DFT results

Compound & Space group & System & Method & Remark & Result \\
\hline
La$_{3}$Au$_{4}$(14$\bar{5}$0) surface & R$\bar{3}$ & - & r²SCAN & - & γ$_{surf}$ 0.87 J m⁻² \\
EuInN & P4/nmm & - & r²SCAN & - & bulk modulus 80 GPa \\
Ba$_{2}$Ru$_{3}$O$_{10}$ & C2/m & - & r²SCAN & - & volume per atom 13.0 Å³ per atom \\
ScAlB$_{3}$ & R$\bar{3}$m & - & r²SCAN & - & net magnetization 0.00 μ_B/atom \\
copper tantalum telluride & P$\bar{4}$3m & - & r²SCAN+rVV10 & - & mass per unit volume 7.12 g cm⁻³; formation energy with respect to competing phases -70 meV per atom; cohesive energy per atom 4.14 eV per atom \\
BaGaAlSe4 & P4/nbm & - & r²SCAN & - & electronic contribution to the dielectric constant from r2SCAN 5.14 \\
Sr2BN2F & Pnma & - & PBEsol ΔSCF, scaled to measurement & - & predicted lowest Ce³⁺ 4f → 5d excitation energy 2.97 eV \\
Ga$_{2}$SiTe & I$\bar{4}$2d & tin incorporated on the gallium sublattice & the study of a defect in HSE06 (with r²SCAN's lattice and size correction) & - & depth of the defect donor level from the conduction band edge (HSE06 hybrid functional) 0.11 eV; HSE06 defect acceptor level above the VBM 1.35 eV; deepest defect energy level above the VBM or below the CBM, whichever is closer (DFT-HSE06) 0.11 eV \\
Ca2Ge7O16 & P-4b2 & Mn on Ge's site & r²SCAN, against HSE06's band edges & - & donor ionisation energy (E$_{C}$ − E$_{D}$) 4.28 eV; acceptor charge transition level referenced to the VBM 3.82 eV; deepest defect energy level (above the VBM or below the CBM, whichever is closer) 1.23 eV \\
LaAuIn(11$\bar{2}$1) surface & P$\bar{6}$2m & - & r²SCAN & on the AuIn side of (11−21), C next to La, H to In and La & E$_{a}$(CH$_{4}$* dissociation, r2SCAN) 1.03 eV; r2SCAN activation energy for CH$_{4}$ dissociation from the gas phase 0.816 eV; DFT-r2SCAN energy of side-by-side CH$_{4}$ dissociation products 0.22 eV; r2SCAN saddle-point energy for CH$_{4}$ dissociation 0.82 eV \\
FeB-type TiSi & Pnma & - & r²SCAN+rVV10 & - & crystal elongation from the Wulff construction 1.17; particle flatness (Wulff model) 1.01; Wulff area fraction of the main facet family 35 %; weighted surface energy of the Wulff shape 2.063 J m⁻²; energy of formation of a 5 nm nanocrystal -0.572 eV per atom; ECS sphericity 0.92 \\
Cu7Ge & Fm-3m & interstitial S & r²SCAN & - & effective volume of one added sulfur atom 25.2 Å^3; net cell magnetic moment change ΔM for one added S atom 0.00 Bohr magnetons \\
Tl$_{24}$Zn$_{7}$SnCl$_{40}$ & I$\bar{4}$m2 & - & HSEsol & - & theoretical band gap with SOC 3.04 eV; mass per unit volume 5.74 g cm⁻³; formation energy with respect to competing phases 15 meV per atom \\
BaCdCl$_{4}$ & I4$_{1}$/a & - & HSE & - & theoretical direct gap E$_{g}$^dir 5.51 eV \\
CuSn$_{4}$S$_{8}$ & F$\bar{4}$3m & - & r²SCAN+rVV10 & - & shear modulus μ 27 GPa; Young modulus 70 GPa \\
L21 Ru$_{2}$FeSi(1 1 0) surface & - & - & r²SCAN & - & γ$_{surf}$ 2.49 J m⁻² \\
Ba$_{2}$NiUO$_{6}$ & Fm$\bar{3}$m & - & r²SCAN+U & - & bulk modulus 125 GPa \\
Ag$_{2}$CuAsO$_{4}$ & P1 & - & r²SCAN & - & mass per unit volume 6.44 g cm⁻³; formation energy with respect to competing phases 70 meV per atom; cohesive energy per atom 3.72 eV per atom \\
Hf3Ni4As4 & Immm & - & r²SCAN+rVV10 & - & shear modulus μ 66 GPa; Young modulus 176 GPa \\
Zr$_{3}$V$_{3}$C(1 1 1) surface & Fd$\bar{3}$m & - & r²SCAN & - & non-dissociative H$_{2}$ adsorption energy with the r2SCAN functional -0.20 eV \\
PrPdSb$_{2}$(1 0 2) surface & P4/nmm & - & r²SCAN & - & workfunction 4.05 eV \\
clinopyroxene CaZnGe$_{2}$O$_{6}$(1 1 0) surface & C2/c & - & the study of adsorption in HSE06 (starting from r²SCAN's structures) & - & hybrid-DFT (HSE06) adsorption energy for *H 0.70 eV \\
Sc$_{5}$GeTe$_{4}$ & C2/m & - & r²SCAN & - & mass per unit volume 5.43 g cm⁻³; formation energy with respect to competing phases 16 meV per atom; cohesive energy per atom 4.58 eV per atom; DOS at E$_{F}$ 0.50 per eV per atom \\
ordered Sr$_{0.25}$Ca$_{0.75}$O(01$\bar{1}$8) surface & R$\bar{3}$m & - & HSE06, as a correction to r²SCAN & - & ionisation energy (IE) of the most stable crystal face calculated with HSE06 4.81 eV; HSE06 electron affinity -0.23 eV \\